rhombohedral YOCl by DD-r2SCANH => calculated min. direct gap 7.647 eV
C<sub>2</sub>H<sub>12</sub>Ga<sub>2</sub>N<sub>2</sub> in P2<sub>1</sub>/c, No. 14, under an applied pressure of 2 GPa by DSH => calculated min. direct gap 7.465 eV
Ca1 Ge4 O9 in C2, No. 5, biaxially strained by -1% in the (010) plane by evGW0@r2SCAN => calculated min. direct gap 6.112 eV
Hg3ZnSTe3 in R3m, +1.8% shear strain between [11-20] and [0001] by evGW@r2SCAN => calculated min. direct gap 0.369 eV
SrPb2Br6 in R-3m, on the lattice of CaPb2Br6 by r2SCAN+rVV10 => calculated min. direct gap 3.007 eV
C<sub>17</sub>H<sub>10</sub>FN<sub>3</sub>O<sub>2</sub> in P-1, No. 2, under an applied pressure of 3 GPa by GW (G₀W₀@r2SCAN) => calculated min. direct gap 3.836 eV
Au1 Li1 S1 in Cmcm, No. 63 by hybrid DFT (HSE06) => calculated min. direct gap 2.723 eV
Ruddlesden–Popper Li<sub>2</sub>SrNb<sub>2</sub>O<sub>7</sub> in I4/mmm, No. 139, biaxially strained by -0.5% in the (001) plane by hybrid DFT (HSE06) => calculated min. direct gap 3.519 eV, E<sub>strain</sub> 0.695 meV atom⁻¹, average in-plane stress (tensile positive) -1.776 GPa
C4MnNS5 in C2/c by HSE12s => calculated min. direct gap 1.974 eV
Sc5AgSe8 in I-4 by BEEF-vdW => calculated min. direct gap 0.771 eV
S3 Sb4 Se2 Te1 in P3m1, No. 156 by rev-vdW-DF2 => calculated min. direct gap 0.364 eV
Be1 Mg4 Te5 in I-4, No. 82 by hybrid DFT (HSE06) => calculated min. direct gap 3.398 eV
Ba1 Cd2 P2 in P-3m1, No. 164, +3% biaxial strain in (11-20), no Poisson relaxation by HSE06@PBE => calculated min. direct gap 1.081 eV [observed: unstrained Ba1 Cd2 P2 (P-3m1): band gap = 1.46 eV (powder, photoluminescence)]
vacancy-ordered double perovskite Cs2TeBr6 in Fm-3m, -0.75% uniaxial strain along [001] by r2SCAN0 => calculated min. direct gap 3.803 eV
C<sub>10</sub>H<sub>10</sub>Br<sub>2</sub>CdN<sub>6</sub>O<sub>2</sub> in P-1, No. 2 by rVV10 => calculated min. direct gap 2.032 eV
C<sub>3</sub>H<sub>5</sub>N<sub>3</sub>O<sub>8</sub> in Cmc2<sub>1</sub>, No. 36, biaxially strained by -0.5% in the (001) plane by revPBE0 => calculated min. direct gap 6.448 eV
C1 F5 N1 S2 in P-1, No. 2 by r2SCAN0 => calculated min. direct gap 5.780 eV
Ga1 H1 Si1 Sr1 in P3m1, No. 156 by WC => calculated min. direct gap 1.102 eV
Ca1 Mg5 Se6 in C2/m, No. 12 by M11 => calculated min. direct gap 8.099 eV
beta-CsSnBr<sub>3</sub>, biaxially strained by +1.5% in the (001) plane by M06-2X => calculated min. direct gap 3.359 eV
Ge1 O8 Pb1 S2 in R-3m, No. 166 by r2SCAN0 => calculated min. direct gap 5.504 eV
AgAlSe2 in Pna21 by vdW-DF-cx => calculated min. direct gap 1.317 eV [observed: AgAlSe2 (I-42d): band gap = 2.7 eV (powder, diffuse reflectance)]
Ca1 O3 Pd1 in P6<sub>3</sub>/mmc, No. 194, under an applied pressure of 8 GPa by DFT (LDA) => calculated min. direct gap 1.605 eV
CIN in Pmmn, at 1.5 GPa by TASK => calculated min. direct gap 4.787 eV